Computed values

With r2SCANh, we obtain for a Pb dopant on a Sn site (Pb(Sn)) (site 2 of 3) in Ge₃Se₅Sn₃Te (P3m1) (1 in 9) a calculated widest gap near the Fermi level of 0.551 eV and a calculated gap between filled and empty levels of 0.551 eV.

Calculations on theta-alumina (C2/m) with HSE06 yield a calculated widest gap near the Fermi level of 6.584 eV and a calculated gap between filled and empty levels of 6.584 eV. In experiments on it, the band gap is 7.4 eV (θ).

With r2SCAN, we obtain for a neutral missing Ge atom (v(Ge)) in FeGeNa₂S₄ (I-4) (32-atom cell) a calculated widest gap near the Fermi level of 0.502 eV and a calculated gap between filled and empty levels of 0.502 eV.

With evGW0@r2SCAN, we obtain for chalcopyrite copper gallium telluride a calculated widest gap near the Fermi level of 1.238 eV and a calculated gap between filled and empty levels of 1.238 eV. In the lab, CuGaTe2 (I-42d) shows a band gap of 1.23 eV (chalcopyrite).

With LDA, we obtain for a Ga dopant on an Al site (Ga(Al)) in AlHO₅S (C2/c) (1 in 4) a calculated widest gap near the Fermi level of 5.185 eV and a calculated gap between filled and empty levels of 5.185 eV.

With r2SCAN+rVV10, we obtain for Br substituting for Se (site 2 of 3) in ZnIn2SSe3 (P1) (1 in 15) a calculated widest gap near the Fermi level of 1.460 eV and a calculated gap between filled and empty levels of 0.000 eV.

Calculations on Cd substituting for Ag in Mg2AgO6I (R3) (1 in 4) with PBEsol+U yield a calculated widest gap near the Fermi level of 1.168 eV and a calculated gap between filled and empty levels of 0.000 eV.

Calculations on a Nb dopant on a W site (Nb(W)) in strontium calcium tungsten nitride Sr₂CaWN₄ (Pmn2₁) (1 in 4) with HSE06 yield a calculated widest gap near the Fermi level of 2.139 eV, a calculated gap between filled and empty levels of 0.946 eV, a net spin moment of the cell of 1 μB and a largest spin moment on one atom of 0.560 μB.

With LDA, we obtain for a neutral missing Br atom (v(Br)) in Br₆GeRbSb (P312) (27-atom cell) a calculated widest gap near the Fermi level of 1.141 eV and a calculated gap between filled and empty levels of 0.305 eV.

With HSEsol, we obtain for a Pb dopant on a Ca site (Pb(Ca)) in calcium gallium oxide Ca₂Ga₂O₅ (Ima2) (1 in 8) a calculated widest gap near the Fermi level of 3.777 eV and a calculated gap between filled and empty levels of 3.777 eV.

With PBEsol, we obtain for BaSi7P10 (P1) a calculated widest gap near the Fermi level of 0.561 eV and a calculated gap between filled and empty levels of 0.561 eV.

With r2SCAN, we obtain for GaKPo₂ (I4/mcm) a calculated widest gap near the Fermi level of 0.611 eV and a calculated gap between filled and empty levels of 0.611 eV.

Calculations on Ba2ZrTiO6 (P4mm) with HSE06 yield a calculated widest gap near the Fermi level of 3.981 eV and a calculated gap between filled and empty levels of 3.981 eV. Experimentally, Ba2ZrTiO6 (alloy, Pm-3m) has a band gap of 3.3 eV (diffuse reflectance).

With HSE06, we obtain for a neutral In-on-Al antisite defect (In(Al)) (site 2 of 4) in indium gallium aluminum arsenide InGaAl₄As₆ (Pm) (24-atom cell) a calculated widest gap near the Fermi level of 1.847 eV and a calculated gap between filled and empty levels of 1.847 eV.

Calculations on Zn7SeTe6 (R3m) with r2SCAN yield a calculated widest gap near the Fermi level of 1.214 eV and a calculated gap between filled and empty levels of 1.214 eV.

With B1WC, we obtain for a neutral P vacancy (site 4 of 8) in GaAl7P8 (P3m1) (64-atom cell) (remark: doubtful) a calculated widest gap near the Fermi level of 0.735 eV, a net spin moment of the cell of 0.500 μB and a largest spin moment on one atom of 0.043 μB.